DFT results

Y₆ScInN₈ [P2/m]; DFT (r2SCAN); a-axis lattice constant 5.928 Å; unit-cell edge length b 3.416 Å; unit cell dimension c 11.24 Å; mass density 5.964 g/cc; average nearest-neighbour interatomic distance 2.391 Å; conventional-cell β 99.86 deg
CsRbK2Ca4As4 [I4mm]; hybrid DFT (HSE06); volume 35.1 Å³/atom
Hf2TiW3C2 [P3m1], +0.75% biaxial strain in the (0001) plane; PET-OMat-S (machine-learned potential); energy relative to the unstrained structure 1.844 meV per atom; mean in-plane stress σ∥ (positive = tensile) 2.599 GPa
Mo₄SiGe [Pmc2₁]; hybrid DFT (HSE06); near-Fermi-level density of states (DOS, window half-width ≈ 0.4 eV) 0.583 states/eV per atom
MnNiCd₆ [I4/mmm], 12 GPa; DFT (r2SCAN); net spin moment 0.00 μ_B/atom
Mg₂Be₄Se₃Te₃ [P3m1]; DFT-PBEsol; me* 0.37 m0
Sr6SbP5 [P31m], on the lattice of Ca6SbP5; hybrid DFT (HSE06); average nearest-neighbour interatomic distance 2.643 Å; average Sr-site bond length (6 nearest neighbors) 3.003 Å
TaS₂ [R-3m], uniaxial strain ∥ [11-20]: +3.6%; r2SCAN+D3(BJ); unit cell dimension c 35.64 Å; mass density 6.803 g/cc; average nearest-neighbour interatomic distance 2.461 Å; distance from sulfur to the closest atom in its first coordination shell 2.461 Å; maximum distance from S to its first-shell neighbors 2.480 Å; average strain perpendicular to the loading direction -0.712 % [measured: unstrained TaS2 (delta, R-3m): a = 3.34, c = 35.94 Å; unstrained TaS2 (phase not stated): density 6.86 g/cm³]
Sr₄Ag₃Ga [Pmm2], lattice parameters set to Sr₄Zn₃Ga values; rVV10; theoretical electronic band gap 0.00 eV
Mg5Cd [Amm2]; DFT-PBEsol; incompressibility 41 GPa
Sc₂FeSn₄Ge₂ [I4/mmm]; DFT-PBEsol (remark: doubtful); near-Fermi-level density of states (DOS, window half-width ≈ 0.2 eV) 0.234 states/eV per atom
MgCd₂Hg₂Se₅ [I-4m2], under biaxial strain of +1.6% in the (001) plane; hybrid DFT (HSE06); strain perpendicular to the (001) plane -2.301 %
BaCdCu2P2 [P-3m1]; hybrid DFT (HSE06); theoretical electronic band gap 0.00 eV
CsMnBiCl₆ [P312]; DFT-PBEsol; Hill-averaged shear modulus GH 5.38 GPa; isotropic Young's modulus in the Voigt–Reuss–Hill (VRH) scheme 14.45 GPa; C11 28.70 GPa; C12 16.91 GPa; C13 11.04 GPa; C33 15.07 GPa
3R-NbS2 [R3m]; r2SCAN+D3(BJ); near-Fermi-level density of states (DOS, window half-width ≈ 0.2 eV) 0.920 states/eV per atom; Fermi velocity averaged over the Fermi surface 2.197 10⁵ m/s
Y₂Ag [P-62m], 4 GPa; LAK; near-Fermi-level density of states (DOS, window half-width ≈ 0.2 eV) 0.585 states/eV per atom
NaNCO [Cmcm]; r2SCAN+rVV10; elastic Debye temperature θD 359.6 K
B20 CoSi; DFT-PBEsol; Hill-averaged shear modulus GH 127.8 GPa; isotropic Young's modulus in the Voigt–Reuss–Hill (VRH) scheme 325.9 GPa; C11 405.5 GPa; C12 159.0 GPa; C44 131.0 GPa; Hill-averaged Poisson ratio 0.275 [measured: C11 345.3 GPa (single crystal, 300 K), C12 131.3 GPa (single crystal, 300 K), C44 115.9 GPa (single crystal, 300 K)]
TaNbMo₂ [Pmmm]; hybrid DFT (HSE06); ΔEf -0.10 eV atom⁻¹
In₅GaTe₈ [I-4], 2 GPa; DFT (LDA); near-Fermi-level density of states (DOS, window half-width ≈ 0.4 eV) 0.269 states/eV per atom
Ga₃Se₂S [P3m1], ε_biax = +1.5% in the (0001) plane, all other strains zero; TASK; theoretical electronic band gap 1.90 eV
CS₂ [Cmce]; TASK; reciprocal of the direction-averaged inverse hole effective mass 2.034 m0
SbSeI [P6₃mc]; MACE-MPA-0+D3(BJ) (machine-learned potential); lowest optical phonon frequency at Γ (imaginary shown as negative) 19.04 cm^-1
H₈Ni₃P₂O₁₂ [P2₁/c]; TPSSh; theoretical electronic band gap 3.59 eV